First-principles data

## YbRh$_2$Si$_2$ [No. 139]
r2SCAN results
remark: doubtful
density of states within about 0.4 eV of the Fermi energy: 2.164 states/eV per atom

## B2 VRu, Mn replacing vanadium ($\mathrm{Mn_{V}}$), dopant: Mn, 6.25%
PBEsol+DMFT results
max. long-lived d moment (PM state): 3.629 μ_B
largest equal-time local magnetic moment of any d shell: 3.783 μ_B

## MnGa$_4$ [No. 166], Ta replacing Mn ($\mathrm{Ta_{Mn}}$), 1/6 substitution
r2SCAN results
density of states within about 0.4 eV of the Fermi energy: 0.210 states/eV per atom
spin polarization near E$_F$: 9.58 %
total magnetic moment per cell: 0.830 μ_B
maximum spin magnetic moment on a single atom: 1.716 μ_B

## (1 0 1) VMo$_4$Ir$_5$ surface [No. 123], t$_{film}$ = 10.8 Å
PBEsol results
surface formation energy: 3.35 J/m^2

## (11$\bar{2}$0) LaY$_4$Se$_5$ surface [No. 166], t$_{film}$ = 4.0 Å
HSEsol results
density of states within about 0.2 eV of the Fermi energy: 0.602 states/eV per atom

## CsK$_3$Au$_2$Sb$_2$ [No. 6], neutral K vacancy ($\mathrm{V_{K}}$) (site 2 of 3), 32-atom supercell, elemental reference states
r2SCAN+D3(BJ) results
defect formation enthalpy ΔH$_f$: 1.57 eV

## MgSe [P42/mnm], As substituting for Se, 1 in 16
MS2 results
remark: doubtful: it includes the strain energy of another functional's geometry
substitutional energy: 2.89 eV

## C15 PuIr$_2$, Sc replacing Pu ($\mathrm{Sc_{Pu}}$), 1/8 substitution
HSE06 results
density of states within about 0.4 eV of the Fermi energy: 0.581 states/eV per atom
spin polarization near E$_F$: 27.17 %
total magnetic moment per cell: 34.79 μ_B
maximum spin magnetic moment on a single atom: 4.851 μ_B

## NbRh [No. 51], Pt replacing Rh ($\mathrm{Pt_{Rh}}$) (site 2 of 2), 1/12 substitution
PET-OMat-S (machine-learned potential) results
substitutional energy: -0.57 eV

## (1 0 1) Hf$_4$CuP surface [No. 124], t$_{film}$ = 6.0 Å
HSE06 results
density of states within about 0.2 eV of the Fermi energy: 0.670 states/eV per atom

## ZrNi$_4$Cu [No. 216], Fe replacing Ni ($\mathrm{Fe_{Ni}}$), 1/16 substitution
HSE12 results
density of states within about 0.4 eV of the Fermi energy: 0.297 states/eV per atom
spin polarization near E$_F$: 9.06 %
total magnetic moment per cell: 8.327 μ_B
maximum spin magnetic moment on a single atom: 3.335 μ_B

## GeSe2 [I-42d], Sc substituting for Ge, 1 in 10
PET-OMat-S (machine-learned potential) results
substitutional energy: -2.13 eV

## TiV$_3$ [No. 63]
vdW-DF-C09 results
remark: doubtful: it includes the strain energy of another functional's geometry
ΔE$_f$: 0.06 eV/atom

## Rb$_2$Li$_4$Ac$_2$Bi$_3$Sb [No. 8]
SevenNet-l3i5 (machine-learned potential) results
volume per atom: 34.8 Å3/atom

## Zr$_6$GaBi$_2$ [No. 189]
PBEsol results
volume per atom: 22.1 Å3/atom

## Au$_5$Ag$_3$In$_6$Sn$_2$ [No. 25], neutral In vacancy ($\mathrm{V_{In}}$) (site 2 of 4), 32-atom supercell, elemental reference states
PBEsol results
defect formation enthalpy ΔH$_f$: 1.12 eV

## (1 0 0) Ti$_4$Nb$_2$CN$_5$ surface [No. 12], t$_{film}$ = 4.5 Å
r2SCAN results
work function: 3.05 eV

## wakefieldite (YVO$_4$), Cr replacing Y ($\mathrm{Cr_{Y}}$), 1/8 substitution
PBEsol results
total magnetic moment per cell: 3 μ_B
maximum spin magnetic moment on a single atom: 2.478 μ_B

## (1 0 0) LaNiGeN surface [No. 129], t$_{film}$ = 5.7 Å
PBEsol results
work function: 3.06 eV

## Nb$_2$W$_2$MoC$_5$ [No. 156], neutral W-on-Mo antisite defect ($\mathrm{W_{Mo}}$), 40-atom supercell, elemental reference states
PBEsol results
defect formation enthalpy ΔH$_f$: -0.02 eV

## Hf2N [Pnnm]
PBEsol results
density of states within about 0.2 eV of the Fermi energy: 0.431 states/eV per atom

## Hf$_2$InN [No. 166], C replacing N ($\mathrm{C_{N}}$), 1/7 substitution
PBEsol results
density of states within about 0.4 eV of the Fermi energy: 0.364 states/eV per atom

## SrCaMgP2, (110) film, about 8 Å thick (on the ordered crystal's own axes), with Ba for the outermost Ca
r2SCAN results
E$_{vac}$ − E$_{VBM}$: 2.31 eV

## AgAl [No. 221]
EAM (force field) results
volume per atom: 17.9 Å3/atom
lab value: AgAl (R-3m): volume = 17.18 Å³/atom (diffraction)

## PuTe [Fm-3m]
PBEsol+SOC results
density of states within about 0.2 eV of the Fermi energy: 3.395 states/eV per atom
maximum spin magnetic moment on a single atom: 5.024 μ_B
largest single-atom μ$_{orb}$ (magnitude): 2.272 μ_B

## Pt8In [I4/mmm], (100) surface, 8.4 Å film
r2SCAN results
surface formation energy: 2.12 J/m^2

## (11$\bar{2}$0) CoCuAl$_5$ surface [No. 160], t$_{film}$ = 5.6 Å
PBEsol results
surface formation energy: 1.42 J/m^2

## GaAl$_7$P$_7$As [No. 8], Sn replacing Al ($\mathrm{Sn_{Al}}$) (site 1 of 7), 1/14 substitution
AM05 results
remark: doubtful: it includes the strain energy of another functional's geometry
substitutional energy: 1.79 eV

## Ga$_8$Te$_3$Se$_4$S [No. 1], Br replacing Te ($\mathrm{Br_{Te}}$) (site 1 of 3), 1/6 substitution
r2SCAN-L results
remark: doubtful: it includes the strain energy of another functional's geometry
substitutional energy: 0.53 eV

## (1 0 0) H$_2$V$_2$O$_5$ surface [No. 12], t$_{film}$ = 6.0 Å
r2SCAN+D3(BJ) results
surface formation energy: 0.65 J/m^2

## Ti$_7$WCu$_8$ [No. 38], neutral Ti vacancy ($\mathrm{V_{Ti}}$) (site 5 of 5), supercell size: 32 atoms
r2SCAN results
density of states within about 0.4 eV of the Fermi energy: 0.590 states/eV per atom

## tetragonal CaSi$_2$, Cd replacing Ca ($\mathrm{Cd_{Ca}}$), 1/18 substitution
MS-PBEl results
remark: doubtful: it includes the strain energy of another functional's geometry
substitutional energy: 2.91 eV